Formula & Symmetry & Theory & Calculated band-gap energy [eV] & experiment \\
\hline
Sr5V3O13 (strontium vanadium oxide) & P6_3/m & r2SCANh & 3.18 & - \\
LaCrB4 & Pbam & HSE06 & 0.00 & - \\
NbPd intermetallic & Pnma & r2SCAN & 0.00 & - \\
Co3CuLi4NaO12Si3 & Pc & r2SCAN+U & 1.69 & - \\
Cu15TaNb4S20 (copper tantalum niobium sulfide) & R3m & HSE06 & 2.67 & - \\
YAl7N8 & Cm & HSE06 & 4.54 & - \\
Rb2CaCdF6 (rubidium calcium cadmium fluoride) & P4/mbm & r2SCAN & 4.79 & - \\
In2AlAs3 (indium aluminum arsenide) & I-4m2 & HSE06 & 1.13 & - \\
SrTiN2 (strontium titanium nitride) & P4/nmm & revTPSS & 0.86 & band gap = 1.63 eV (polycrystal, optical absorption edge) \\
Cu2RbS3SeV & Ama2 & HSE06 & 2.01 & - \\
GaO4Sb & I4_1md & DD-RSH-CAM with spin-orbit coupling & 4.20 & - \\
AgInZrF8 (silver indium zirconium fluoride) & Cc & HSE06 & 4.90 & - \\
GaGe2Li8S16VZn4 & P-42m & HSE06 & 2.72 & - \\
Be3H4Te5Zn4 & P1 & G0W0 with spin-orbit coupling & 2.92 & - \\
K2Os2O9 (potassium osmium oxide) & P2_1 & r2SCAN & 1.71 & - \\
CuPt-ordered GaAs0.5P0.5 & R3m & HSE06 & 1.81 & GaAs0.5P0.5 (alloy, F-43m): band gap = 2.0 eV (300 K) \\